First-principles data

NaCsSb₂Se₄ [No. 13] was studied in G0W0 with spin-orbit coupling, where its calculated bandgap equals 2.12 eV.

AgAt [Fm-3m] was studied in DFT-HSE06, where its calculated bandgap equals 0.91 eV.

CaAs2O6 [P-31m] was studied in GW (G₀W₀@r²SCAN), where its calculated bandgap equals 6.66 eV.

Within DFT-HSE06, InLiGeTe₄ [No. 7] is found to have a calculated bandgap of 1.41 eV.

Within DFT-HSE06, SnSeS [No. 164] is found to have a calculated bandgap of 1.28 eV. When SnSeS (alloy, P-3m1) is measured, the band gap is 1.59 eV (nanostructure, diffuse reflectance).

Within r²SCAN+D4, PSCl [Cc] is found to have a calculated bandgap of 3.15 eV.

Within DFT-HSE06, NbBa₂SbO₆ [No. 146] is found to have a calculated bandgap of 3.27 eV.

ScNaI₂Cl₆ [No. 12] was studied in r²SCAN+rVV10, where its calculated bandgap equals 1.66 eV.

LiBeB2N3 [Cm] was studied in DFT-r2SCAN, where its calculated bandgap equals 3.32 eV.

BiHgMgNa [No. 216] was studied in DFT-r2SCAN, where its calculated bandgap equals 0.36 eV.

Within DFT-HSE06, Al₂Sr₃N₄ [No. 52] is found to have a calculated bandgap of 3.01 eV.

Within DFT-HSE06, YSeBr [No. 59] is found to have a calculated bandgap of 3.25 eV.